First-principles data

compound  space group  case  functional  remark  result  experiment
Bi$_{2}$ClIS$_{2}$  P3m1  -  r2SCAN+D3(BJ)  -  theoretical band gap 1.2 eV  -
C$_{8}$H$_{8}$OS$_{2}$  P-1  +1.5% (001) biaxial strain  HSE06+D3(BJ)  -  theoretical smallest direct gap 2.879 eV; energy relative to the unstrained cell 0.278 meV/atom; mean in-plane stress, positive in tension 0.326 GPa  -
BaGa$_{2}$GeO$_{6}$  R3  67% unlike-species pairs, R3 ordering  hybrid DFT (HSE06)  -  theoretical band gap 5.1 eV  -
Hf$_{2}$PtV  P4/mmm  -  DFT (r2SCAN)  -  bulk modulus 167 GPa  -
Ca$_{4}$SeTe$_{3}$  Cmmm  -  DFT (r2SCAN)  -  formation energy -2.0 eV per atom  -
Cd$_{2}$Hg$_{4}$S$_{3}$Se$_{3}$  Cm  (100)-plane biaxial strain: -2.4%, cell clamped out of plane  N12  -  energy relative to the unstrained cell 12.44 meV/atom; mean in-plane stress, positive in tension -2.960 GPa  -
AlBa$_{2}$Mg$_{4}$Sn$_{3}$  P-4m2  -  DFT (r2SCAN)  -  volume 29 Å³ per atom  -
Cu2Ga4S6IBr  P1  at 1.5 GPa  hybrid DFT (HSE06)  -  volume 22 Å³ per atom  -
BiTlF6  R-3  -  revTPSS  doubtful: it includes the strain energy of another functional's geometry  formation energy -2.1 eV per atom  -
Cs$_{2}$Cu$_{2}$HfSe$_{4}$  C2  -  WC  doubtful: it includes the strain energy of another functional's geometry  energy relative to the C222 order with 100% unlike pairs 141.7 meV/atom  -
NbCoSe2  P-4m2  +3.6% biaxial strain in the (001) plane, other dimensions held  r2SCAN+rVV10  -  mean in-plane stress, positive in tension 4.529 GPa  -
BaAgGa6  P4/mmm  -  DFT (LDA)  doubtful: it includes the strain energy of another functional's geometry  formation energy -0.3 eV per atom  -
C$_{5}$TaTi$_{4}$  I4/m  -  DFT (PBEsol)  -  density of states within about 0.2 eV of the Fermi level 0.224 states/eV per atom; shear modulus (Hill average) 208.1 GPa; Young's modulus (Hill average) 501.8 GPa; elastic constant C11 579.3 GPa; elastic constant C12 142.9 GPa; elastic constant C13 127.8 GPa  -
Ba$_{6}$P$_{5}$Sb  P31m  -  GAM  -  hole mass (harmonic mean over directions) 0.709 m_e  -
C$_{4}$F$_{6}$  R-3m  -  DD-PBE0  -  theoretical smallest direct gap 11.02 eV  -
CdHgSe$_{4}$Tl$_{4}$  P2/m  -  DFT (PBEsol)  -  median energy of the optical transitions 2.789 eV  -
C$_{14}$H$_{18}$Ag$_{2}$Cl$_{4}$P$_{2}$  C2/m  -  HISS  -  theoretical smallest direct gap 1.073 eV  -
MgPbSe$_{5}$Sn$_{3}$  Cm  +1% [001] uniaxial strain, lateral dimensions fixed  DFT (PBEsol)  -  energy relative to the unstrained cell 0.587 meV/atom; uniaxial stress, positive in tension 0.771 GPa  -
AuHfIr  Cmcm  -  WC  -  density of states within about 0.2 eV of the Fermi level 0.486 states/eV per atom  -
BaGaO$_{8}$P$_{2}$  C2/m  -  AM05  -  density of states within about 0.4 eV of the Fermi level 0.676 states/eV per atom  -
TbTe  Fm-3m  -2% biaxial strain in the (110) plane  DFT (PBEsol)  -  volume 28 Å³ per atom  unstrained TbTe (Fm-3m): volume 28.51 Å³/atom (diffraction)
Mn2Zr2CSn2  I4/mmm  -  DFT (PBEsol)  -  density of states within about 0.2 eV of the Fermi level 0.611 states/eV per atom; spin polarisation near the Fermi level 8.94 %; largest spin moment on one atom 2.702 μB; magnetocrystalline anisotropy per volume (positive for an easy axis) 0.550 MJ/m³; orbital moment of the most magnetic element 0.040 μB  -
MoTe$_{8}$TiW$_{2}$  P3m1  [1-100] axis strained uniaxially by +1.6%  mBEEF  -  theoretical band gap 0.0 eV  -
Ag5Te2Se  C2/c  -  DFT (r2SCAN)  -  shortest distance from Te to its first shell of neighbours 2.738 Å; longest distance from Te to its first shell of neighbours 3.079 Å  -